DFT results

| Formula | Space group | experiment | Method | Remark | Volume [Å³/atom] |
|---|---|---|---|---|---|
| NiCoFe<sub>3</sub> | R3m, No. 160 | - | EAM (force field) | not the ground state | 11.4 |
| AlCo<sub>3</sub>Mn<sub>2</sub> | Cmmm, No. 65 | - | DFT-r2SCAN | - | 11.4 |
| Mn5Fe | P1 | - | SevenNet-l3i5 (machine-learned potential) | - | 10.6 |
| Y2NBr3 | C2/m | - | SevenNet-l3i5+D3(BJ) (machine-learned potential) | - | 25.5 |
| Al<sub>3</sub>ScAs<sub>4</sub>S<sub>16</sub> | I-4, No. 82 | - | PET-OMat-S (machine-learned potential) | - | 26.2 |
| AlLuH<sub>6</sub> | Fm-3m, No. 225 | - | SevenNet-0 (machine-learned potential) | - | 13.4 |
| La<sub>4</sub>SbTe<sub>2</sub>S | P2/m, No. 10 | - | DFT-r2SCAN | - | 32.3 |
| inverse perovskite Ba3PbO | Pm-3m | volume = 32.54 Å³/atom (diffraction) | DFT-HSE06 | - | 33.0 |
| Cu<sub>2</sub>Co<sub>5</sub>Ru | Immm, No. 71 | - | DFT-r2SCAN | - | 11.6 |
| PtTcO<sub>4</sub> | P2<sub>1</sub>/c, No. 14 | - | SevenNet-0 (machine-learned potential) | - | 11.2 |
| Zr3WN6 | Cmc21 | - | PET-OMat-S (machine-learned potential) | - | 12.6 |
| P<sub>2</sub>S<sub>3</sub> | Pmn2<sub>1</sub>, No. 31 | - | rVV10 | - | 25.0 |
| Sn<sub>3</sub>InIr<sub>2</sub>Ca<sub>2</sub> | Cm, No. 8 | - | PET-OMat-S (machine-learned potential) | - | 22.9 |
| Y<sub>3</sub>LuN<sub>2</sub>Bi<sub>2</sub> | Imma, No. 74 | - | MACE-MPA-0 (machine-learned potential) | - | 23.0 |
| ordered Al<sub>0.5</sub>In<sub>0.5</sub>Se | Cm, No. 8 | - | DFT (LDA) | - | 26.3 |
| Al<sub>6</sub>Mo<sub>2</sub>TiSc<sub>7</sub> | C2, No. 5 | - | DFT-HSE06 | - | 18.6 |